Simulation summary

orthorhombic Ge3Si5 (space group Cmm2) / DFT-LDA / theoretical band gap 0.32 eV
tetragonal Ti-W-Co-Ni compound Ti2W2Co5Ni (space group P4/mmm) / DFT (PBE) / theoretical band gap 0.00 eV
Ti3Hg (space group Pm-3m) / r2SCAN meta-GGA / theoretical band gap 0.00 eV
trigonal indium gallium phosphide (InGaP2) (space group P3m1) / PBE+D3(BJ) / theoretical band gap 0.65 eV [measured: Ga0.5In0.5P (alloy, F-43m): band gap 1.9 eV (298 K, direct, random alloy (disordered Ga/In))]
hexagonal Hf-Sn compound HfSn2 (space group P6222) / r2SCAN meta-GGA / theoretical band gap 0.00 eV
trigonal indium aluminum nitride (InAlN2) (space group P3m1) / DFT (PBEsol) / theoretical band gap 0.98 eV [measured: Al0.5In0.5N (alloy, wurtzite, P63mc): optical gap 2.56 eV (film, sputtered on sapphire, degenerate n-type 10^20-10^21 cm-3, Burstein-Moss shifted)]
chalcopyrite AlCuSe2 / r2SCAN meta-GGA / theoretical band gap 1.51 eV [measured: band gap 2.71 eV (chalcopyrite)]
hexagonal tin oxide (SnO2) (space group P6222) / PBE+D3(BJ) / theoretical band gap 1.88 eV [measured: SnO2 (P42/mnm): band gap 3.6 eV (bulk)]
rhombohedral cobalt nickel oxide (CoNiO2) (space group R-3m), -2.4% biaxial strain in the (11-20) plane / DFT (PBE) / theoretical band gap 0.00 eV
rhombohedral Cd5Se2Te3 (space group R3m), +2.25% shear strain between [1-100] and [11-20] / r2SCAN meta-GGA / theoretical band gap 0.57 eV [measured: unstrained CdSe0.4Te0.6 (alloy): band gap 1.32 eV (minimum of gap versus composition)]
monoclinic C4GeSi5 (space group Cm), +6.75% shear strain between [100] and [010] / GFN1-xTB (tight binding) (remark: doubtful: so small a gap may close between the k-points) / theoretical band gap 0.08 eV
tetragonal magnesium tin nitride (MgSnN2) (space group I-42d) / DFT (PBEsol) / theoretical band gap 1.02 eV [measured: MgSnN2 (alloy, Fm-3m): band gap 2.3 eV]